{"compound": "zirconium oxide", "space_group": "P42/nmc, no. 137", "method": "DFT (PBE)", "volume per atom [A^3/atom]": 12, "experiment": "volume = 11.16 Å³/atom (diffraction)"}
{"compound": "ε-ZrH2", "space_group": "I4/mmm", "method": "MACE-MPA-0 (machine-learned potential)", "remark": "doubtful: it relaxed to a cell whose proportions differ from the given one's by over 8%", "volume per atom [A^3/atom]": 9, "experiment": "volume = 9.25 Å³/atom (diffraction)"}
{"compound": "L12-ordered PtFe3", "method": "r2SCAN meta-GGA", "volume per atom [A^3/atom]": 13, "experiment": "volume = 14.49 Å³/atom (diffraction)"}
{"compound": "Nb1 O4 W1", "space_group": "Cmmm, no. 65", "system": "ε_biax = +2.4% in the (001) plane", "method": "DFT (PBE)", "volume per atom [A^3/atom]": 12}